Simulation summary

* rhombohedral CuGa4Rh2 (R3m), (01-18)-oriented surface: DFT-r2SCAN surface energy 1.23 J/m2
* hexagonal AlC2ClSc2Ta2 (P6_3/mmc): DFT-r2SCAN shear modulus 96 GPa, Young's modulus 236 GPa
* rhombohedral CeO4Th (R-3m): DFT-PBEsol formation energy -3.72 eV/atom
* double perovskite strontium zinc tungstate (P2_1/c): r2SCAN+rVV10 net magnetic moment 0.00 μB/atom
* cubic F6In2Si (Fm-3m): DFT-r2SCAN density 4.11 g/cm³, cohesive energy 4.37 eV/atom
* hexagonal GaN3O3Si3 (P-6m2): DFT-r2SCAN volume 15.4 Å³/atom
* tetragonal LaOsRuSi2 (P4/nmm), (101)-oriented surface: DFT-r2SCAN surface energy 1.72 J/m2
* monoclinic MoTe6W2 (Cm), neutral Te vacancy (VTe): r2SCAN+rVV10 change of the net moment by a vacancy 0.00 μB
* monoclinic Al2TiO5 (dialuminium titanium pentaoxide) (P2/m): DFT-r2SCAN net magnetic moment 0.00 μB/atom
* orthorhombic Zn(HF)F2·H2O (Cmc2_1): HSE06+D3 formation energy -1.72 eV/atom
* monoclinic Al2CuLiS4 (Pc): an optimally tuned hybrid (PBE-based, with a spin-orbit correction) calculated excess of the least direct gap over the band gap, by the optimally tuned hybrid 0.00 eV
* tetragonal Ca4MgS5 (I4/m): DFT-r2SCAN volume 22.0 Å³/atom
* cubic SiO2 (silicon(IV) oxide) (I-43m): DFT-HSE06 calculated least direct gap 7.66 eV; vs measured: SiO2 (P42/mnm): optical gap 8.75 eV (single crystal, 290 K, optical absorption threshold)
* RbBaZrNbO6 (P4/nmm): a fit to the RPA's screening (on r2SCAN's bands) inverse range of the screening 1.40 Å⁻¹
* zinc-blende boron monophosphide, (111)-oriented surface: r2SCAN+rVV10 (remark: may be polar) surface energy 2.94 J/m2
* orthorhombic CsIr2La2Si7 (Cmcm): DFT-PBEsol net magnetic moment 0.00 μB/atom
* monoclinic O9Si4Sr (C2/m): DFT-r2SCAN volume 13.6 Å³/atom
* Na2TcO4F (I41/amd): DFT-r2SCAN formation energy -2.03 eV/atom
* tetragonal CuGeTi (I4/mmm), (114)-oriented surface: DFT-r2SCAN work function 4.10 eV
* cubic LaMn3O12Ti4 (Im-3): r2SCAN+U shear modulus 103 GPa, Young's modulus 265 GPa
* orthorhombic Ga2S3 (digallium trisulfide) (Imm2): DFT-HSE06 calculated least direct gap 2.69 eV, density 3.51 g/cm³, energy above competing phases -23 meV/atom; vs measured: Ga2S3 (monoclinic, Cc): band gap 3.05 eV (single crystal, 300 K, thermoreflectance); Ga2S3 (α, monoclinic, Cc): density 3.74 g/cm³
* hexagonal Cr3OsTa2 (P6_3/mmc): DFT-r2SCAN volume 14.2 Å³/atom
* orthorhombic MgWO4 (magnesium wolframate) (Pbcn): DFT-r2SCAN mean surface energy of the equilibrium shape 0.65 J/m², share of the equilibrium shape on its main form of face 44 %, flatness of the equilibrium shape 1.26, elongation of the equilibrium shape 1.34, sphericity of the equilibrium shape 0.87, formation energy of a 5 nm particle -2.548 eV per atom
* monoclinic AlCa3Li4N6P (Cm): DFT-r2SCAN formation energy -1.09 eV/atom
* trigonal K2Ni2O7Ti2 (P-31m), neutral O vacancy (VO): r2SCAN+U change of the net moment by a vacancy 0.00 μB
* rhombohedral SeTe2Tm2 (R-3m): DFT-r2SCAN bulk modulus 21 GPa
* cubic Co16Ge12MoNb15Si4 (I-43m), (211)-oriented surface, without spin polarization: DFT-r2SCAN surface energy 2.78 J/m2
* orthorhombic GdS3Sc (Pnma): DFT-r2SCAN formation energy -2.29 eV/atom
* trigonal O15Sr5Ta4 (P-3m1): DFT-r2SCAN formation energy -3.31 eV/atom
* Li6SrMg4Si2Te2Se2 (R-3m): DD-r2SCANH with spin-orbit coupling excess of the least direct gap over the band gap by DD-r2SCANH 0.87 eV
* MnSb2O4 (Pbcn): r2SCAN+U density 5.22 g/cm³; vs measured: MnSb2O4 (Pb3O4 type, P42/mbc): density 5.31 g/cm³ (X-ray density)
* trigonal ordered BeTe0.25Se0.75 (P3m1), (11-20)-oriented surface: r2SCAN+rVV10 surface energy 0.50 J/m2